{"compound": "Si₁₄B₄C₁₇", "space_group": "R3m", "method": "HSE06", "calculated band gap [eV]": 2.1}
{"compound": "Tl₂Cd₂₃Be₅S₃₀", "space_group": "P1", "system": "(001)-oriented surface", "method": "r2SCAN", "surface energy [J/m2]": 0.6}
{"compound": "NaSn₂F₅", "space_group": "P4₂/nbc", "method": "r2SCAN", "net moment [μB/atom]": 0.0}
{"compound": "Sc₃In₂B₄", "space_group": "P3̄m1", "method": "r2SCAN", "volume [Å³/atom]": 14}
{"compound": "MgTi₅O₁₀", "space_group": "P2₁/m", "method": "r2SCAN", "remark": "the magnetic order is undecided", "largest atomic moment [μB]": 0.48, "magnetisation [T]": 0.13, "size of the spin polarisation at Fermi level [%]": 100, "lead of parallel spins over the best other order [meV per magnetic atom]": -1}
{"compound": "RePt₂", "space_group": "P3̄m1", "system": "face: (0 0 1)", "method": "a learned potential, on slabs that it relaxed and DFT didn't", "mean surface energy of the equilibrium shape, from slabs that a learned potential relaxed and DFT didn't [J/m²]": 2.51, "share of the equilibrium shape on its main form of face, from slabs that a learned potential relaxed and DFT didn't [%]": 38, "flatness of the equilibrium shape, from slabs that a learned potential relaxed and DFT didn't": 1.14, "elongation of the equilibrium shape, from slabs that a learned potential relaxed and DFT didn't": 1, "sphericity of the equilibrium shape, from slabs that a learned potential relaxed and DFT didn't": 0.92, "share of the equilibrium shape on {001}, from slabs that a learned potential relaxed and DFT didn't [%]": 26}
{"compound": "Ac₂ScN₃", "space_group": "C2/c", "method": "r2SCAN", "bulk modulus [GPa]": 94}
{"compound": "CdSiP2", "space_group": "Pna21", "method": "r2SCAN", "volume [Å³/atom]": 21}
{"compound": "Re25Co3B12", "space_group": "Pm", "method": "r2SCAN", "energy of formation [eV/atom]": -0.2}
{"compound": "W₂Mo₂C₃", "space_group": "Pmn2₁", "system": "(110)-oriented surface", "method": "r2SCAN", "surface energy [J/m2]": 3.2}
{"compound": "Y₂Zn₄ThO₄S₅", "space_group": "P4̄m2", "method": "r2SCAN", "net moment [μB/atom]": 0.0}
{"compound": "ordered Mg₀.₅Cd₀.₅Te", "space_group": "Cmmm", "method": "r2SCAN", "density [g/cm³]": 4.50, "energy above competing phases [meV/atom]": 43, "cohesive energy [eV/atom]": 2.60}
{"compound": "ordered Ba₀.₅Sr₁.₅InO₃Cl", "space_group": "P2₁", "method": "r2SCAN", "shear modulus [GPa]": 38, "Young's modulus [GPa]": 98}
{"compound": "ZrCo₄B₄", "space_group": "P4₂/n", "method": "r2SCAN", "volume [Å³/atom]": 9}
{"compound": "hexagonal Bi2Ge2Te5", "space_group": "P-3m1", "system": "(0001) surface", "method": "r²SCAN+rVV10", "ionization energy [eV]": 5.2}
{"compound": "NaAl7O2N6", "space_group": "P2/m", "method": "r2SCAN", "volume [Å³/atom]": 11}
{"compound": "MgAl₂Te₄", "space_group": "Aem2", "system": "(010)-oriented surface", "method": "r²SCAN+rVV10", "surface energy [J/m2]": 0.5}
{"compound": "VMo₂B₄", "space_group": "Immm", "system": "(010)-oriented surface", "method": "r2SCAN", "work function [eV]": 4.2}
{"compound": "CsSe4S5", "space_group": "P-1", "method": "r²SCAN+rVV10", "bulk modulus [GPa]": 13}
{"compound": "CaMoO₄", "space_group": "I4₁/amd", "system": "(101)-oriented surface", "method": "r2SCAN", "surface energy [J/m2]": 0.5}
{"compound": "LiSbS₂", "space_group": "R3̄", "method": "derived from HSE06, and from the study of doping limits (r²SCAN, against HSE06's band edges)", "span between the two doping limits [eV]": 0.12}
{"compound": "ZnVO₃F", "space_group": "Pca2₁", "method": "r²SCAN+rVV10", "density [g/cm³]": 4.98, "energy above competing phases [meV/atom]": -2, "cohesive energy [eV/atom]": 5.11}
{"compound": "La₃NTe₃", "space_group": "C2/m", "system": "(111)-oriented surface", "method": "r²SCAN+rVV10", "surface energy [J/m2]": 0.7}
{"compound": "Zn₂P₂O₇", "space_group": "C2/c", "method": "derived from a search for surface states (r²SCAN)", "share of the crystal's semilocal gap that the face keeps [%]": 100}
{"compound": "Hf26Mo6N31", "space_group": "Pm-3m", "method": "a learned potential, on a structure that the potential relaxed and DFT didn't", "volume by a learned potential, on a structure that it relaxed and DFT didn't [Å³ per atom]": 11.40, "formation energy by a learned potential, on a structure that it relaxed and DFT didn't [eV per atom]": -1.604, "energy above rivals by a learned potential, on a structure that it relaxed and DFT didn't [meV per atom]": 60}
{"compound": "CsPt₄Si₄", "space_group": "I4/m", "method": "r2SCAN", "energy of formation [eV/atom]": -0.7}
{"compound": "HfNbN₂", "space_group": "P3̄m1", "method": "PBEsol", "bulk modulus [GPa]": 292}
{"compound": "Ni₂Sn", "space_group": "P6₃/mmc", "system": "(112̄0)-oriented surface, spin-paired calculation", "method": "r2SCAN", "surface energy [J/m2]": 1.2}
{"compound": "Bi₂In₃O₄F₇", "space_group": "Aem2", "method": "HSE06", "calculated least direct gap [eV]": 3.69}
{"compound": "SrPdS2", "space_group": "I41/amd", "method": "G0W0 with spin-orbit coupling", "calculated band gap [eV]": 1.9}
{"compound": "ordered Cs₀.₁₂₅K₀.₈₇₅Si", "space_group": "Pa3̄", "method": "HSE06, on the structure from r²SCAN+rVV10, of the electrons alone, at long wavelengths", "refractive index in HSE06": 2.287, "birefringence in HSE06": 0.000}
{"compound": "A15 Ta₃Sn", "method": "r2SCAN", "volume [Å³/atom]": 19, "expt.": "volume = 18.36 Å³/atom (diffraction)"}